DFT results

Rb3YCl6 (space group R-3) was studied in HSE03, where its elastic constant C33 equals 17.37 GPa, its elastic constant C44 equals 5.42 GPa, its Poisson's ratio (Hill average) equals 0.325, its longitudinal speed of sound in a polycrystal equals 2.865 km/s, its transverse speed of sound in a polycrystal equals 1.460 km/s and its elastic Debye temperature equals 147.0 K.

VZrTi₂Ge₂ (space group P4̄m2, tetragonal) was studied in DFT (r2SCAN), where its density of states within about 0.4 eV of the Fermi level equals 0.804 states/eV per atom, its highest zone-centre vibration of the computed cell equals 330.1 cm⁻¹ and its energy of mixing from TiVGe and TiZrGe in the P4/nmm structure equals 39.43 meV/atom.

PtCa₂O₄ (space group Cmmm, orthorhombic) was studied in rMS-RPBEl, where its volume equals 15.0 Å³ per atom.

PdNb₆Ta (space group Pm3̄, cubic) was studied in DFT-PBEsol, where its Poisson's ratio (Hill average) equals 0.359, its longitudinal speed of sound in a polycrystal equals 5.213 km/s, its transverse speed of sound in a polycrystal equals 2.447 km/s and its elastic Debye temperature equals 316.4 K.

Within SG4, InMg₉Si₂ (space group P4/mmm, tetragonal) is found to have a formation energy of -0.05 eV per atom.

SnPb₂MgSe₄ (space group C2/m, monoclinic) was studied in DFT (LDA), where its volume equals 25.1 Å³ per atom.

Ag₄NiRh (space group Pmmm, orthorhombic) was studied in N12, where its volume equals 15.4 Å³ per atom.

Within DFT (r2SCAN), zinc sulphide (space group R3m, rhombohedral) (with the lattice vectors of ZnSe) (remark: without LO-TO splitting) is found to have a highest zone-center phonon frequency of 284 cm⁻¹. In the lab, unstrained ZnS (F-43m) shows a highest zone-centre phonon of 277.5 cm⁻¹ (16 K, Raman scattering).